First-principles data

When HfPt2Ga (P63/mmc) (-0.75% biaxial strain in the (11-20) plane) is calculated with HSE06, the electronic DOS in a window of about ±0.2 eV centered on the Fermi energy is 0.306 states/eV per atom, the E_strain is 2.024 meV/atom and the average in-plane stress (σxx + σyy)/2 (tensile > 0) is -2.593 GPa.
We ran PBEsol on Sc2Ru3Ir intermetallic (No. 166) (same cell size and shape as Sc2Fe3Ir) and found that its electronic DOS in a window of about ±0.2 eV centered on the Fermi energy is 0.732 states/eV per atom.
When W4NiGaC2 (P-6m2) (on the lattice of V4NiGaC2) is calculated with r2SCAN+rVV10, the computed energy gap is 0.00 eV.
We ran HISS on Cu2ZnGeSeSTe2 (No. 8) and found that its volume per atom is 23.5 A^3/atom.
We ran CHGNet 0.3.0 (machine-learned potential) on VIr3 intermetallic (No. 221) (at 9 GPa) and found that its volume per atom is 13.7 A^3/atom. Experimentally, VIr3 (Pm-3m) at ambient pressure has a volume of 13.83 Å³/atom (diffraction).
When the sodium strontium indium bromide NaSr2InBr6 (No. 146) is calculated with r2SCAN+D3(BJ)-ATM, the volume per atom is 35.9 A^3/atom.
We ran AM05 on the iron aluminum gallium silicide Fe6AlGaSi4 (No. 139) (+3% uniaxial deformation along [001]) and found that its electronic DOS in a window of about ±0.4 eV centered on the Fermi energy is 0.667 states/eV per atom, its E_strain is 8.133 meV/atom and its uniaxial stress σ (positive in tension) is 8.335 GPa.
When tungsten digermanide (No. 139) (+0.75% uniaxial deformation along [100]) is calculated with r2SCAN (remark: without LO-TO splitting), the highest optical phonon frequency at Γ is 272 cm-1.